Y5Ge3 (P63/mcm): theory against experiment

Resistivity at 300 K. In the lab it is 130 μΩ cm (298 K). Calculations give 130 μΩ cm with r²SCAN.

Lattice constant a. Measurements give 8.47 Å (hexagonal) and 8.49 Å (D8_8). Calculations give 8.495 Å with r²SCAN.

Formation energy. Measurements give -719 kJ/mol, or -0.931 eV per atom (formation enthalpy, give or take 0.052, at 298 K) and -718.4 kJ/mol, or -0.9307 eV/atom (formation enthalpy, 298.15 K). Calculations give -0.848 eV/atom with SevenNet-0 (machine-learned potential), -0.887 eV/atom with GGA-PBEsol, -0.843 eV/atom with GGA-PBE, -0.927 eV/atom with r²SCAN, -0.948 eV/atom with r²SCAN+rVV10 and -0.948 eV/atom with revTPSS.

Debye temperature. Experiment gives 175 K (characteristic temperature). Calculations give 357 K with r²SCAN.